crystal & symmetry & system & method & remark & result & experiment \\
\hline
HgGaF5 & Immm & - & GGA-PBEsol & - & ΔE$_f$ -2.08 eV/atom & - \\
Ta2WFe & P4/mmm & no spin & HSE & - & electronic density of states near the Fermi level (within about 0.4 eV) 0.311 states/eV per atom & - \\
LaYAl2O6 & P4/mmm & - & vdW-DF-cx & - & m$_e$* 0.49 m_0 & - \\
mercury zinc telluride Hg$_3$Zn$_4$Te$_7$ & R3m & biaxially strained by -4.5% in the (0001) plane, cell otherwise fixed & BEEF-vdW & - & strain energy per atom 38.70 meV atom⁻¹; half-trace of the in-plane stress tensor (compression negative) -4.474 GPa & - \\
perovskite LaNiO$_3$ & R$\bar{3}$c & -1.2% uniaxial strain parallel to [1$\bar{1}$00] & GGA-PBEsol & doubtful: the cells may differ in a second way, such as a distortion that only some of them made, so their differences needn't come from the stated change & average volume per atom 10.9 Å3/atom & unstrained LaNiO3 (R-3c): volume 11.30 Å³/atom (diffraction) \\
BiMoN3 & Ama2 & -1% uniaxial strain along [100] & r²SCAN & - & average volume per atom 15.6 Å3/atom & - \\
SnGe2SSe5 & Cm & +1.6% biaxial strain in the (001) plane & r²SCAN+D3(BJ) & - & average volume per atom 24.0 Å3/atom & - \\
intermetallic CoCu$_4$In$_7$ & Cmm2 & - & r²SCAN & - & calculated density 8.122 g/cm³; mean nearest-neighbour (NN) spacing 2.661 Å; unit-cell parameter a 5.153 Å; b 9.611 Å; unit cell dimension c 9.221 Å; average In-site bond length (first coordination sphere) 3.025 Å & - \\
SrHOF & P63mc & +3% shear strain between [1-100] and [11-20] & HSE & - & theoretical minimum direct energy gap 6.605 eV; strain energy per atom 0.820 meV atom⁻¹; τ 0.641 GPa & - \\
Sc$_2$Al$_2$B$_3$N$_7$ & Imm2 & - & HSE & - & theoretical energy gap 2.55 eV & - \\
calcium bismuth oxide Ca$_4$Bi$_2$O & I4/mmm & - & vdW-DF-C09 & - & average volume per atom 25.6 Å3/atom & - \\
C$_6$H$_8$N$_8$O$_8$ & C2/m & at a pressure of 4.5 GPa & r²SCAN+D3(BJ) & - & m$_h$* (harmonic average over directions) 1.005 m_0 & - \\
ordered CrSeCl$_{0.5}$I$_{0.5}$ & Pmm2 & - & r²SCAN+rVV10 & - & average volume per atom 24.4 Å3/atom & - \\
MgAl$_2$S$_4$ (magnesium thioaluminate) & R$\bar{3}$m & - & GGA-PBEsol & - & m$_h$* (harmonic average over directions) 0.916 m_0 & - \\
intermetallic Ti$_2$Co$_3$Zn & R$\bar{3}$m & - & WC & - & average volume per atom 12.4 Å3/atom & - \\
KTlCdHfS$_4$ & I222 & - & SCAN & doubtful: it includes the strain energy of another functional's geometry & ΔE$_f$ -1.19 eV/atom & - \\